Computed values

Formula & Symmetry & System & Method & Remark & Result & lab value \\
\hline
Al5GaP5As & P1 & - & r2SCAN+D3(BJ)-ATM & - & electron band mass 0.32 m₀ & - \\
hexagonal V$_{4}$ZnAlC$_{2}$ (vanadium zinc aluminum carbide) & No. 187 & - & PBEsol & - & elastic tensor component C$_{33}$ 303.7 GPa; elastic tensor component C$_{44}$ 121.0 GPa; Voigt-Reuss-Hill Poisson ratio ν$_{VRH}$ 0.220; polycrystalline longitudinal elastic wave velocity v$_{l}$ 7.758 km s⁻¹; aggregate shear-wave velocity V$_{S}$ 4.650 km s⁻¹; Debye temperature (elastic) 675.2 K & - \\
cubic Co$_{7}$Si (cobalt silicide) & No. 225 & silicon-site aluminum (AlSi), 1 in 4 & r²SCAN & - & substitutional energy -0.07 eV & - \\
monoclinic Ge$_{6}$SiC(010) surface & No. 8 & 5.6 Å film & r²SCAN & - & ⟨d$_{NN}$⟩ 2.200 Å; slab thickness between the outermost nuclei 4.878 Å; shortest interatomic distance 1.868 Å & - \\
Mg-Y-Pt compound MgYPt$_{2}$ & - & (110)-oriented slab, about 7 Å thick & PBEsol & - & workfunction 3.86 eV & - \\
trigonal VCo$_{2}$NiSi$_{5}$ (vanadium cobalt nickel silicide) & No. 156 & (11$\bar{2}$0) surface, 7.5 Å film & r²SCAN & - & DOS within ~0.2 eV of E$_{F}$ 0.407 states/eV per atom & - \\
cubic Y-Rh-Pd compound Y$_{2}$RhPd(110) surface & No. 225 & 7.3 Å film & SevenNet-0 (machine-learned potential) & - & E$_{surf}$ 0.91 J m⁻² & - \\
FrK2H3 & P-3m1 & (11-20) surface, 8.3 Å film & PBEsol & - & E$_{surf}$ 0.24 J m⁻² & - \\
orthorhombic Fe-Al compound Fe$_{3}$Al$_{2}$(010) surface & No. 43 & 6.1 Å film & r²SCAN & doubtful: the cells may differ in a second way, such as a distortion that only some of them made, so their differences needn't come from the stated change & workfunction 4.56 eV & - \\
orthorhombic Mn$_{3}$Ru$_{2}$CoAs$_{3}$ (manganese ruthenium cobalt arsenide) & No. 38 & - & PBEsol & - & lowest zone-center optical phonon frequency (negative if imaginary) 91.68 cm-1 & - \\
monoclinic Mo-Al compound MoAl$_{4}$ & No. 8 & molybdenum-site copper (CuMo) (10-fold site), 1 in 6 & HSE06 & - & DOS within ~0.4 eV of E$_{F}$ 0.225 states/eV per atom & - \\
tetragonal AgInTe$_{2}$ (silver indium telluride) & No. 122 & silver-site molybdenum (MoAg), 10% Mo & r²SCAN & - & a 6.494 Å; lattice parameter c 12.97 Å & - \\
trigonal Mo-Zn compound Mo$_{2}$Zn(10$\bar{1}$0) surface & No. 164 & 19.1 Å film & r²SCAN & - & DOS within ~0.2 eV of E$_{F}$ 0.580 states/eV per atom & - \\
rhombohedral RuLaBa$_2$O$_6$ & R$\bar{3}$, no. 148 & - & BEEF-vdW & not the ground state & maximum local spin moment 2.007 μB & RuLaBa2O6 (P-1): ordered moment 1.96 μB (powder, for Ru, neutron diffraction) \\
Co6Al5Ge & Cmmm & - & r²SCAN & - & net spin moment 0.20 μB/atom & - \\
monoclinic Zr$_{3}$Ni$_{2}$Si$_{4}$ (zirconium nickel silicide) & No. 12 & neutral zirconium-site vacancy (VZr) (12-fold site), 27-atom cell & AM05 & - & DOS within ~0.4 eV of E$_{F}$ 0.503 states/eV per atom & - \\
orthorhombic GeTe & No. 19 & isolated sheet, 2 layers & r2SCAN+rVV10 & - & conduction band minimum below the vacuum level 3.92 eV & GeTe (R3m): electron affinity 4.2 eV (2e+20 carriers per cm³, from Al-Al2O3-GeTe junction, tunnelling) \\
monoclinic ZrTaC$_{2}$ (zirconium tantalum carbide) & No. 12 & neutral tantalum-site vacancy (VTa), 32-atom cell & PBEsol & - & mean radial displacement of the defect's first coordination shell (positive outward) 0.109 Å; maximum displacement of a host atom from its unrelaxed position 0.162 Å & - \\
AuAl & Cmcm & Ga substituting for Al, 1 in 12 & r2SCAN+SOC & - & substitutional energy 0.51 eV & - \\
hexagonal Hf$_{2}$Se (hafnium selenide) & No. 194 & (10$\bar{1}$0) surface, 11.8 Å film & HSE06 & - & theoretical band gap E$_{g}$ 0.00 eV & - \\
trigonal HgZn$_{5}$S$_{5}$Se & No. 156 & sulfur-site tellurium (TeS) (site 5 of 5), 1 in 20 & vdW-DF2 & doubtful: it includes the strain energy of another functional's geometry & substitutional energy 1.24 eV & - \\
CTa2 & - & (11-20) film, about 8 Å thick & PBEsol & - & workfunction 3.68 eV & - \\
Sr2Pd2Ag & P4/mbm & (100) surface, 7.4 Å film & r2SCAN+SOC & doubtful: it includes the strain energy of another functional's geometry & E$_{surf}$ 0.75 J m⁻² & - \\
monoclinic Zr$_{2}$Ta$_{2}$WC$_{5}$ (zirconium tantalum tungsten carbide) & No. 12 & carbon-site silicon (SiC) (next to 3 Ta and 3 Zr), 1 in 15 & optB88-vdW & - & DOS within ~0.4 eV of E$_{F}$ 0.284 states/eV per atom & - \\